DFT results

PBE predicts that SiGe in #187 (uniaxial strain ∥ [11-20]: +0.8%) (remark: doubtful: the gap is so narrow that the bands may be crossed or inverted) has a calculated electronic band gap of 0.1 eV. Measurements on Si0.5Ge0.5 (alloy, amorphous) find an optical gap of 1.43 eV (film, hydrogenated a-Si,Ge:H, about 50 at.% Ge, magnetron sputtered, Tauc plot). PW91 predicts that Sc2InN3 in P-3m1 has a calculated electronic band gap of 1.0 eV. PBEsol gives SnHgN2 in #160 a calculated electronic band gap of 0.0 eV. rev-vdW-DF2 gives MnPTe3 in #12 (-3% (001) biaxial strain, out-of-plane dimension fixed) a calculated electronic band gap of 0.0 eV. HSE06@PBE gives cubic perovskite CaHfO3 in Pm-3m (at 4 GPa) a calculated electronic band gap of 5.4 eV. PBE predicts that MgSnCd2Se4 in #25 has a calculated electronic band gap of 0.9 eV. r2SCAN predicts that cubic perovskite NbBaO3 in #221 (uniaxial strain ∥ [110]: +1.5%, transverse dimensions constant) has a calculated electronic band gap of 0.0 eV. LAK gives TiZrBa2O6 in #123 a calculated electronic band gap of 2.9 eV. When TiZrBa2O6 (alloy, Pm-3m) is measured, the band gap is 3.3 eV (diffuse reflectance). PBE gives Sn3Ge2 in #127 (uniaxial strain ∥ [110]: +0.5%) a calculated electronic band gap of 0.0 eV. GW (G₀W₀@PBE) gives indium(II) sulfide in #12 (+3% (010) biaxial strain) a calculated electronic band gap of 1.1 eV. Experimentally, unstrained InS (orthorhombic, Pnnm) has a band gap of 2.07 eV (4.2 K). HSEsol gives GeSi2O6 in #21 (uniaxial strain ∥ [010]: +1%) a calculated electronic band gap of 6.1 eV. LDA+SOC predicts that a free-standing 2D crystal of MoTaSeTe3 (ε_yy = +2%, other strain components zero, y in-plane and ⊥ shortest lattice vector) has a calculated electronic band gap of 0.0 eV. GW (G₀W₀@PBEsol) predicts that GaAl3N4 in #221 (+1.5% (001) biaxial strain) has a calculated electronic band gap of 3.1 eV. Experimentally, Al0.75Ga0.25N (alloy, wurtzite, P63mc) has a band gap of 5.25 eV (film, 300 K, deep-UV photoluminescence). PBE+D3(BJ) gives SnMg4GeSi2N8 in #1 (uniaxial strain ∥ [001]: -2%) a calculated electronic band gap of 2.9 eV. r2SCAN+rVV10 predicts that TaNF in P3m1 has a calculated electronic band gap of 0.0 eV. PBE predicts that rutile GeO2 in P42/mnm (-3% biaxial strain in the (001) plane, other dimensions held) has a calculated electronic band gap of 1.9 eV. In the lab, unstrained GeO2 (rutile, P42/mnm) shows a band gap of 4.68 eV.